* tetragonal Ga2PAs (P-4m2, #115), cell parameters taken from Al2PAs: r2SCAN meta-GGA calculated energy band gap 1.49 eV; vs expt.: unstrained Ga2PAs (alloy, F-43m): band gap 2.0 eV (300 K)
* B6O (R-3m): DFT (PBEsol) calculated energy band gap 1.82 eV
* cubic ZrPtGe (F-43m, #216): GW (G0W0@PBE) calculated energy band gap 1.52 eV
* YGaN2 (P-4m2): GW (G0W0@PBE) calculated energy band gap 1.24 eV
* CaMg2Bi2 (P-3m1), at 2 GPa: GW (G0W0@PBEsol) calculated energy band gap 1.13 eV
* rutile SnO2 (P42/mnm), at 8 GPa: HSE06@PBE calculated energy band gap 3.15 eV; vs expt.: SnO2 (P42/mnm) at ambient pressure: band gap 3.5 eV (approximate)
* fluorite-type CuAl2: revPBE calculated energy band gap 0.00 eV; vs expt.: CuAl2 (CuAl2 type, I4/mcm): band gap 0 eV (a metal, no gap)
* cubic Ir2P (Fm-3m, #225): DFT (PBEsol) calculated energy band gap 0.00 eV
* B2 CsCl, external pressure of 6 GPa: GW (G0W0@PBE) calculated energy band gap 7.26 eV; vs expt.: CsCl (Pm-3m) at ambient pressure: band gap 8.3 eV
* trigonal InAl2N3 (P3m1, #156): HSE06 hybrid DFT calculated energy band gap 2.33 eV
* cubic Na5Li3Te4 (P-43m, #215): HSE06@PBE calculated energy band gap 3.14 eV
* SrHCl (P4/nmm): HSE06@PBE calculated energy band gap 5.04 eV
* hexagonal Hf2CSn (P63/mmc, #194), cell parameters taken from Nb2CSn: DFT (PBEsol) calculated energy band gap 0.00 eV
* AlBP2 (R3m), -1% biaxial strain in the (11-20) plane: DFT (PBEsol) calculated energy band gap 0.25 eV
* trigonal Ga2AlP3 (P3m1, #156), cell parameters taken from Ga2AlAs3: DFT-LDA calculated energy band gap 1.14 eV
* CrB-type NbB, ε_[010] = +0.5%, uniaxial: DFT (PBE) calculated energy band gap 0.00 eV; vs expt.: unstrained NbB (Cmcm): band gap 0 eV (a metal, no gap)
* cubic Nb3Mo (Fm-3m, #225): r2SCAN meta-GGA calculated energy band gap 0.00 eV
* cubic CdTe: DFT (PBE) calculated energy band gap 0.59 eV; vs expt.: band gap 1.45 eV (298 K)
* fcc Pb, external pressure of 4 GPa: r²SCAN+rVV10 calculated energy band gap 0.00 eV; vs expt.: Pb (Fm-3m) at ambient pressure: band gap 0 eV (a metal, no gap)
* cubic ZnTe, ε_[111] = +2%, uniaxial: GLLB-SC calculated energy band gap 1.94 eV; vs expt.: unstrained ZnTe (zinc blende, F-43m): band gap 2.25 eV
* tetragonal ZrO2, ε_[110] = +2%, uniaxial: HSE06@PBE calculated energy band gap 5.89 eV; vs expt.: unstrained ZrO2 (tetragonal, P42/nmc): band gap 5.8 eV
* fcc Ir (Fm-3m), at 8 GPa: WC calculated energy band gap 0.00 eV; vs expt.: Ir (Fm-3m) at ambient pressure: band gap 0 eV (a metal, no gap)
* CdZnS2 (P-4m2), -1.2% biaxial strain in the (001) plane: RPBE calculated energy band gap 1.42 eV
* wurtzite ZnO (P63mc): GW (G0W0@PBE) calculated energy band gap 2.04 eV; vs expt.: band gap 3.2 eV (300 K)
* anti-rutile Ti2N: DFT (PBE) calculated energy band gap 0.00 eV
* tetragonal B2AsBi (P-4m2, #115): HSE03 calculated energy band gap 0.72 eV
* c-BN, external pressure of 4 GPa: B3PW91 calculated energy band gap 6.35 eV; vs expt.: BN (cubic, F-43m) at ambient pressure: band gap 6.4 eV
* trigonal CdAs2O6 (P-31m, #162), external pressure of 3 GPa: DFT-LDA calculated energy band gap 2.05 eV
* SrZn2P2 (P-3m1): WC calculated energy band gap 0.73 eV; vs expt.: band gap 1.7 eV (powder, diffuse reflectance)
* tetragonal BaCu2O2 (I4/mmm, #139): DFT-LDA calculated energy band gap 0.00 eV
* rock salt NaF (Fm-3m, #225): HSE06@PBE calculated energy band gap 8.44 eV; vs expt.: band gap 11.5 eV
* cubic Nb3Sn, +1.5% (001) biaxial strain, out-of-plane dimension fixed: DFT (PBEsol) calculated energy band gap 0.00 eV; vs expt.: unstrained Nb3Sn (A15, Pm-3n): band gap 0 eV (a metal, no gap)